Simulation summary

When Sr2Pt4SnGeSi2 in P-4m2, No. 115 is calculated with GGA-PBEsol, the density of states within about 0.2 eV of the Fermi level is 0.429 states/eV per atom.

When Y3ScAl4O12 in Pm, No. 6 is calculated with GGA-PBEsol, the shear modulus (Hill average) is 117.7 GPa, the Young's modulus (Hill average) is 297.0 GPa, the Poisson's ratio (Hill average) is 0.261, the longitudinal speed of sound in a polycrystal is 8.444 km/s and the transverse speed of sound in a polycrystal is 4.800 km/s.

We ran HSE on Nb5CoZn4 in P4/mmm, No. 123 (cell parameters taken from Hf5CoZn4) and found that its net moment is 0.3 μB per atom.

We ran GGA-PBEsol on Zn2SnGeN4 in Pmn21 (+0.75% biaxial strain in the (010) plane) and found that its hole mass (harmonic mean over directions) is 0.270 m_e, its energy relative to the unstrained cell is 1.278 meV/atom and its mean in-plane stress, positive in tension is 2.349 GPa.

We ran r²SCAN on VAs2 in I4/mmm, No. 139 and found that its volume is 15 Å³ per atom.

When Fe4Si3Ge3 in C222 (-1.5% uniaxial strain along [001]) is calculated with r²SCAN, the lattice constant a is 7.629 Å, the lattice constant b is 7.669 Å, the lattice constant c is 8.504 Å, the density is 7.016 g/cm³, the mean distance to the nearest neighbour is 2.249 Å and the shortest distance from Fe to its first shell of neighbours is 2.225 Å.

We ran GGA-PBEsol on PbCd4S3Se2 in I4mm, No. 107 and found that its volume is 22 Å³ per atom.

We ran PET-MAD-S 1.6 (machine-learned potential) on BeHgSn2As4 in I-4, No. 82 and found that its bulk modulus is 60 GPa.

When Cs2AgAuS2 in P-6m2, No. 187 (P-6m2 ordering, 50% unlike pairs) is calculated with HISS+SOC, the calculated band gap is 1.1 eV.

When LuNbSe4 in C2/c (-1% biaxial strain in the (001) plane) is calculated with GGA-PBEsol, the volume is 23 Å³ per atom.

We ran r2SCAN+D4 on BeO2 in Pa-3, No. 205 and found that its volume is 6 Å³ per atom.

When ordered PbSe0.8Te0.2 in R3m, No. 160 is calculated with GGA-PBEsol, the volume is 32 Å³ per atom.

We ran rev-vdW-DF2 on W2MoSe2Te4 in P3m1, No. 156 and found that its calculated smallest direct gap is 0.272 eV.

In the lab, YNbO4 (monoclinic fergusonite, C2/c) at ambient pressure shows a band gap of 4.55 eV (powder, UV-vis diffuse reflectance). We ran B3PW91 on T-YNbO4 (6 GPa) and found that its calculated band gap is 5.7 eV.

When RuO4 in C2/c, No. 15 (+1.5% [100] uniaxial strain) is calculated with LDA, the calculated band gap is 2.4 eV.

We ran GGA-PBEsol on Zr2MnNi2 in Immm and found that its energy of formation is -0.3 eV per atom.

We ran r²SCAN on AgCuHgGeSe4 in Ama2 (-1.2% uniaxial strain along [100]) and found that its density of states within about 0.4 eV of the Fermi level is 0.375 states/eV per atom, its energy relative to the unstrained cell is 0.330 meV/atom and its uniaxial stress, positive in tension is -0.415 GPa.

When Ba4CuAgSb2O8 in I4/mmm, No. 139 is calculated with MACE-MPA-0 (machine-learned potential) (remark: without LO-TO splitting), the top optical phonon is 611 cm⁻¹.

We ran HSEsol on Ti2Ag3 in I4/mmm, No. 139 (10 GPa) and found that its calculated band gap is 0.0 eV.

When YInS2 in R-3m, No. 166 is calculated with HSE, the calculated band gap is 1.6 eV.

When Gd2CuO4 in I4/mmm is calculated with PBEsol+DMFT, the largest lasting moment of a d shell in the paramagnet is 0.224 μB, the largest instantaneous moment of a d shell is 0.788 μB and the mass enhancement of the quasiparticles is 1.952.

We ran r²SCAN on RbAgSiF6 in P312, No. 149 and found that its volume is 17 Å³ per atom.

When HfZr2NbO8 in I4/mmm is calculated with AM05, the density of states within about 0.4 eV of the Fermi level is 0.390 states/eV per atom.

We ran TASK on Ca2OsBiO6 in R-3, No. 148 (remark: doubtful) and found that its hole mass (harmonic mean over directions) is 1.839 m_e.